Calculated properties

Calculations on rhombohedral CoCuSn4 (R-3m, No. 166) with LDA yield an electronic DOS in a window of about ±0.2 eV centered on the Fermi energy of 0.438 states/eV per atom.
With r2SCAN, we obtain for LiN3 (C2/m) a lattice parameter along the a axis of 5.516 Å, a unit-cell edge length b of 3.269 Å, a lattice parameter c of 4.835 Å, a density of 1.928 g/cm³, an average nearest-neighbor distance of 1.425 Å and a mean bond length at the Li site for 6-fold coordination of 2.223 Å. Experiment gives it a = 5.627, b = 3.319, c = 4.979 Å (on the paper's own axes) and a density of 1.8 g/cm³.